zinc-blende CdTe in F-43m
functional: HSE06 hybrid DFT
magnetization M: 0.0 μB/atom

CaNbVO6 (calcium niobium vanadium oxide) in Cm
functional: HSE06 hybrid DFT
computed minimum direct band gap: 4.13 eV

KTlF2 (potassium thallium fluoride) in P4/mmm
functional: the Bethe-Salpeter equation (on r²SCAN's bands)
BSE binding energy of the lowest singlet exciton: 0.580 eV
energy of the first bright exciton relative to the lowest singlet exciton: 0.000 meV
total oscillator strength of the first bright excitonic transition: 3.61 per nm³

RbNa2LuF6 in P42/n
functional: r2SCAN meta-GGA
ρ: 4.50 g/cm3
E_coh: 4.77 eV per atom

Rb-K-Au compound RbKAu2 in Fm-3m
functional: r²SCAN+rVV10
volume per atom: 31 Å³/atom

NaLiNb2O6 (sodium lithium niobium oxide) in Pc
functional: r2SCAN meta-GGA
remark: without LO-TO splitting
ω_max(Γ): 906 cm-1

Ga2Tl2Sb2O7 in P-3m1
functional: r²SCAN, averaged at 300 K
mean hole effective mass m_h*: 6.48 m₀

CsCuTe (cesium copper telluride) in P63/mmc
functional: DD-r²SCANH with spin-orbit coupling
lowest direct band-to-band transition energy minus band gap in DD-r2SCANH: 0.14 eV

Yb-Bi compound YbBi2 in Cmcm
functional: r²SCAN+rVV10
formation energy per atom: -0.7 eV per atom

Cs2TlBiF6 in I4/m
functional: r²SCAN+rVV10
volume per atom: 22 Å³/atom
measured: Cs2TlBiF6 (Fm-3m): volume = 23.01 Å³/atom (diffraction)

CuSi2P3 in Imm2
functional: PBEsol, fully quasi-harmonic
fully quasi-harmonic average linear thermal expansivity at 300 K using the PBEsol functional: 4.4 10⁻⁶/K

Ca-Mg-Pd compound CaMg2Pd2 in I4/mmm
functional: r²SCAN, for the best-conducting or the mean polarisation
lowest plasmon energy for the electric field along the most conductive direction or averaged over directions: 7.95 eV

α-GaO2H
functional: r2SCAN meta-GGA
m*_DOS,h: 4.25 m₀
vertical energy spacing from the valence band edge to the next band below: 0.01 eV
smallest separation ΔE_min to the next band for near-edge hole states: 0.00 eV
average in-plane m_e*: 0.33 m₀

SrCuTeF in P4/nmm
functional: HSE06 hybrid DFT
computed bandgap: 2.5 eV

Bi2Te2S in R-3m
functional: HSE06+D3
formation energy per atom: -0.3 eV per atom

Fe3AgN (iron silver nitride) in Pm-3m
functional: r2SCAN meta-GGA
maximum local moment m_max: 2.58 μ_B
saturation magnetisation μ_0M_s: 1.61 T
absolute value of the spin polarization at E_F: 79 %
energy change from FM to the most stable non-FM ordering: 40.5 meV per magnetic atom